When Heusler ScNi2Al is calculated with GGA-PBEsol (remark: without LO-TO splitting), the maximum zone-center phonon frequency (no LO-TO splitting) is 312 cm⁻¹.
In the lab, RbCl (Fm-3m) shows a highest zone-centre phonon of 118 cm⁻¹ (film, far-infrared transmission). We ran GGA-PBE on rock-salt rubidium chloride in Fm-3m (at 0.5 GPa) (remark: without LO-TO splitting) and found that its maximum zone-center phonon frequency (no LO-TO splitting) is 111 cm⁻¹.
When PdSiGe in I-4m2 is calculated with PET-OMat-S (machine-learned potential) (remark: without LO-TO splitting), the maximum zone-center phonon frequency (no LO-TO splitting) is 200 cm⁻¹.
Experiment gives AlAs (zinc blende, F-43m) a highest zone-centre phonon of 363 cm⁻¹ (Raman). We ran GGA-PBEsol on wurtzite AlAs in P63mc (remark: without LO-TO splitting) and found that its maximum zone-center phonon frequency (no LO-TO splitting) is 357 cm⁻¹.
We ran GGA-PBEsol on Ti3Ru2Al in P4/mmm (remark: without LO-TO splitting) and found that its maximum zone-center phonon frequency (no LO-TO splitting) is 353 cm⁻¹.
When NiCu2Al in P2/m is calculated with GGA-PBE (remark: without LO-TO splitting), the maximum zone-center phonon frequency (no LO-TO splitting) is 316 cm⁻¹.
In the lab, Al4C3 (R-3m) at ambient pressure shows a highest zone-centre phonon of 864.4 cm⁻¹ (powder, Raman). We ran GGA-PBEsol on rhombohedral tetraaluminium tricarbide in R-3m (at 8 GPa) (remark: without LO-TO splitting) and found that its maximum zone-center phonon frequency (no LO-TO splitting) is 902 cm⁻¹.
When Ca2ZnP2 in I4/mmm is calculated with PBEsol+D3 (remark: without LO-TO splitting), the maximum zone-center phonon frequency (no LO-TO splitting) is 429 cm⁻¹.
We ran r²SCAN on BV2 in P-3m1 (remark: without LO-TO splitting) and found that its maximum zone-center phonon frequency (no LO-TO splitting) is 657 cm⁻¹.
When CuAu-ordered GaAs0.5P0.5 in P-4m2 is calculated with GGA-PBEsol (remark: without LO-TO splitting), the maximum zone-center phonon frequency (no LO-TO splitting) is 343 cm⁻¹.
Experimentally, unstrained GaAs (F-43m) has a highest zone-centre phonon of 269.1 cm⁻¹ (polycrystal, 295 K, micro-Raman). We ran GFN1-xTB (tight binding) on gallium monoarsenide (+2.4% uniaxial strain along [110], other dimensions held) (remark: without LO-TO splitting) and found that its maximum zone-center phonon frequency (no LO-TO splitting) is 208 cm⁻¹.
When LiMgAs in F-43m (at 5 GPa) is calculated with GGA-PBEsol (remark: without LO-TO splitting), the maximum zone-center phonon frequency (no LO-TO splitting) is 365 cm⁻¹.
We ran PBE+rVV10L on CaF2-type cobalt disilicide (+1.5% uniaxial strain along [001], other dimensions held) (remark: without LO-TO splitting) and found that its maximum zone-center phonon frequency (no LO-TO splitting) is 326 cm⁻¹.
Measurements on AlN (F-43m) find a highest zone-centre phonon of 646 cm⁻¹ (film, infrared spectroscopic ellipsometry). We ran GGA-PBEsol on wurtzite AlN in P63mc (-1.5% biaxial strain in the (0001) plane) (remark: without LO-TO splitting) and found that its maximum zone-center phonon frequency (no LO-TO splitting) is 728 cm⁻¹.
We ran GGA-PBEsol on InBN2 in P-4m2 (remark: without LO-TO splitting) and found that its maximum zone-center phonon frequency (no LO-TO splitting) is 881 cm⁻¹.
When ordered RuGe0.5Si0.5 in P4/mmm is calculated with GGA-PBEsol (remark: without LO-TO splitting), the maximum zone-center phonon frequency (no LO-TO splitting) is 405 cm⁻¹.